DFT results

TaMnAl (space group Cmcm); DFT (r2SCAN); mean atomic volume: 14.9 Å^3/atom
Ti3AuN (space group Pm-3m); revTPSS; mean atomic volume: 13.8 Å^3/atom
CoIn31Sn16Se16 (space group P2); r²SCAN+rVV10; mean atomic volume: 32.1 Å^3/atom
K2Zn5As4 (space group Cmcm); r²SCAN+rVV10; mean atomic volume: 21.1 Å^3/atom; vs experimental value: volume = 21.57 Å³/atom (173 K, diffraction)
Sr15InGe16O48 (space group Fmm2); r²SCANh; mean atomic volume: 11.0 Å^3/atom
Ta2Nb3 (space group Fmmm); DFT (r2SCAN); mean atomic volume: 18.0 Å^3/atom
CrSCl (space group Pmmn); r²SCAN+rVV10; mean atomic volume: 19.9 Å^3/atom
TiNb4S8 (space group P63/mmc); DFT (r2SCAN); mean atomic volume: 18.3 Å^3/atom
TiPtZn2 (space group Fm-3m); DFT (LDA); mean atomic volume: 13.7 Å^3/atom
Ni2TiO4 (space group P4_322); DFT (r2SCAN); mean atomic volume: 10.4 Å^3/atom
ZrTi4N6 (space group Cmcm); DFT (r2SCAN); mean atomic volume: 10.1 Å^3/atom
Li6Pt2Cu (space group R-3m); DFT (r2SCAN); mean atomic volume: 13.3 Å^3/atom
LiBC (space group P63/mmc); HSE06+D3; mean atomic volume: 7.2 Å^3/atom
LiSnP (space group R-3m); r²SCAN+rVV10; mean atomic volume: 20.4 Å^3/atom
NbFeP (space group Pnma); DFT (r2SCAN); mean atomic volume: 12.6 Å^3/atom
LiMgIn (space group P3m1); DFT (r2SCAN); mean atomic volume: 20.6 Å^3/atom
ScRe2O6 (space group P2_1/c); r²SCAN+rVV10; mean atomic volume: 11.1 Å^3/atom
Hf4Al3 (space group P6/mmm); r²SCAN+rVV10; mean atomic volume: 18.9 Å^3/atom
LiCu11(PO4)4 (space group Cm); r²SCANh; mean atomic volume: 11.4 Å^3/atom
CaCd4O5 (space group P-6m2); DFT (r2SCAN); mean atomic volume: 15.5 Å^3/atom
TbNi2Zn9 (space group I4_1/amd); DFT (r2SCAN); mean atomic volume: 14.5 Å^3/atom
Cd2P2Se6 (space group R-3); vdW-DF-cx; mean atomic volume: 24.2 Å^3/atom
GdCuSn (space group P6_3mc); DFT (r2SCAN); mean atomic volume: 22.0 Å^3/atom
HfTi2N3 (space group P-3m1); DFT (r2SCAN); mean atomic volume: 10.2 Å^3/atom